According to PET-MAD-S 1.6 (machine-learned potential), HfNb$_6$C$_2$N$_5$ (Imm2) (at 4 GPa) has a volume of 11.0 Å³/atom.

According to DFT-HSE06, CsB$_3$S$_5$ (P1) (-1.5% uniaxial strain along [100]) has a volume of 24.0 Å³/atom.

At the PET-OMAD-S (machine-learned potential) level, Ag$_5$FCl$_4$ (I4/mmm) (+2.4% biaxial strain in the (001) plane) shows a volume of 20.9 Å³/atom.

According to DFT-r2SCAN, Pb$_2$Sn$_3$HgTe$_6$ (C2/m) has a volume of 32.5 Å³/atom.

At the DFT (LDA) level, Zr$_2$Co$_3$NiSi$_4$ (P-4m2) shows a volume of 12.9 Å³/atom.

According to DFT-PBEsol, Pd6AuCu (P4/mmm) (+2.4% uniaxial strain along [001]) has a volume of 14.5 Å³/atom.

According to DFT-r2SCAN, hafnium(IV) silicate (I4$_1$/amd) (+1.5% uniaxial strain along [110]) has a volume of 10.7 Å³/atom. In experiments on unstrained HfSiO4 (I41/amd), the volume is 10.73 Å³/atom (diffraction).

At the DFT (LDA) level, Cd$_3$STe$_2$ (Imm2) (-2% biaxial strain in the (001) plane) shows a volume of 29.5 Å³/atom.

According to MACE-MPA-0 (machine-learned potential), Co$_8$Ag (I4/mmm) has a volume of 11.7 Å³/atom.

At the r²SCAN+rVV10 level, Co$_6$NiTa$_2$Si$_2$ (P3m1) shows a volume of 11.8 Å³/atom.

At the DFT-PBEsol level, NiAuCuIn (P4$_2$/mmc) shows a volume of 14.5 Å³/atom.

At the DFT-PBEsol level, Ba$_5$Sb$_2$OSe (P4/mmm) shows a volume of 35.8 Å³/atom.